DFT results

Formula	Symmetry	System	expt.	Functional	Computed band gap [eV]
gamma-GaSe	R3m	two-dimensional crystal, 2 layers	GaSe (R3m): band gap = 2.3 eV (film, doped, 3 layers, 77 K, Scanning tunnelling spectroscopy)	PBE+D3(BJ)	1.5
MgCdZn2S4	Cm	(010) surface, 5.9 Å film	-	DFT-LDA	2.4
RuIr	P-6m2	(11-20) surface, 6.8 Å film	-	BLYP	0.0
CdSnAs2	R-3m	-	CdSnAs2 (I-42d): band gap = 0.22 eV (polycrystal, 98% dense, thermal activation of high-temperature resistivity)	r²SCAN	0.0